Computed values

With r2SCAN, we obtain for cubic Hf4AgAu3Cu16 [P-43m, #215] a volume of 13.6 Å^3/atom.
Calculations on trigonal NiCuSn2 [P-3m1, #164] with MACE-MPA-0 (machine-learned potential) yield a volume of 18.4 Å^3/atom.
Calculations on monoclinic Sr2N2Cl [C2/c, #15] with r2SCAN yield a volume of 19.9 Å^3/atom.
With PBEsol, we obtain for cubic BeHg3S4 [P-43m, #215] a volume of 22.2 Å^3/atom.
With r2SCAN, we obtain for hexagonal HfAuAl [P63/mmc, #194] a volume of 17.8 Å^3/atom.
With HSE06, we obtain for trigonal GaAl2P3 [P31m, #157] a volume of 20.5 Å^3/atom.
Calculations on monoclinic KGdPdO3 [C2/m, #12] with PBEsol yield a volume of 14.8 Å^3/atom. As measured, it has a volume of 15.04 Å³/atom (294 K, diffraction).
Calculations on W3Se2S3Te [Cm] with r2SCAN+D3(BJ) yield a volume of 20.1 Å^3/atom.
With MACE-MPA-0 (machine-learned potential), we obtain for tetragonal BaCu2O2 [I41/amd, #141] a volume of 16.9 Å^3/atom. Experiment gives BaCu2O2 (I41/amd) a volume of 16.48 Å³/atom (diffraction).
With PBEsol, we obtain for hexagonal Ti6CuAl2 [P-62m, #189] a volume of 16.0 Å^3/atom.
With r2SCAN, we obtain for cubic Cs2TaI6 [Fm-3m, #225] a volume of 44.0 Å^3/atom.
With r2SCAN, we obtain for hexagonal UCuGa [P63/mmc, #194] a volume of 17.7 Å^3/atom.
Calculations on cubic ScAu2Zn [Fm-3m, #225] with r2SCAN yield a volume of 17.4 Å^3/atom.
Calculations on monoclinic NiLi6 [C2/m, #12] with PBEsol yield a volume of 15.7 Å^3/atom.
With HSE06, we obtain for orthorhombic K3AgH4 [Imm2, #44] a volume of 20.2 Å^3/atom.
Calculations on orthorhombic InAlPAs [Pmn21, #31] with PET-OMat-S (machine-learned potential) yield a volume of 24.9 Å^3/atom.
With r2SCAN, we obtain for monoclinic Sn3Si4C3 [Cm, #8] a volume of 16.4 Å^3/atom.
Calculations on tetragonal SnGe2Si5 [I-42m, #121] with SevenNet-0 (machine-learned potential) yield a volume of 22.6 Å^3/atom.
Calculations on tetragonal Sc5RhPd4 [P4/mmm, #123] with r2SCAN yield a volume of 17.6 Å^3/atom.
With r2SCAN, we obtain for monoclinic Ca2Pd2Ga [C2/c, #15] a volume of 21.3 Å^3/atom.
Calculations on monoclinic MoVSeTe3 [C2/m, #12] with rVV10 yield a volume of 25.0 Å^3/atom.
With MACE-MPA-0 (machine-learned potential), we obtain for BiVO4 [Pbcn] a volume of 13.7 Å^3/atom. In the lab, BiVO4 (Pbcn) shows a volume of 13.44 Å³/atom (diffraction).
With rVV10, we obtain for monoclinic Cr3CoTe8 [C2/m, #12] a volume of 26.0 Å^3/atom.
With PET-OMAD-S+D3(BJ) (machine-learned potential), we obtain for orthorhombic CuBiTe3 [Cmc21, #36] a volume of 30.1 Å^3/atom.
With PBEsol, we obtain for Cs2K2ZnBi2 [R-3m] a volume of 47.8 Å^3/atom.
Calculations on orthorhombic La3YBiSb3 [Amm2, #38] with r2SCAN yield a volume of 34.3 Å^3/atom.
Calculations on cubic Ca4PoTe3 [Pm-3m, #221] with PBEsol yield a volume of 31.8 Å^3/atom.
Calculations on rhombohedral Ir2CoAl4 [R-3m, #166] with PBEsol yield a volume of 14.2 Å^3/atom.
Calculations on monoclinic BaSr2S3 [C2/c, #15] with r2SCAN yield a volume of 29.5 Å^3/atom.
Calculations on NiPtSi4 [P4/mmm] with PBEsol yield a volume of 14.5 Å^3/atom.
Calculations on CsPbIBr2 [Cmc21] with BEEF-vdW yield a volume of 44.9 Å^3/atom.
Calculations on monoclinic BaGaSnSb3 [P21/m, #11] with GAM yield a volume of 38.2 Å^3/atom.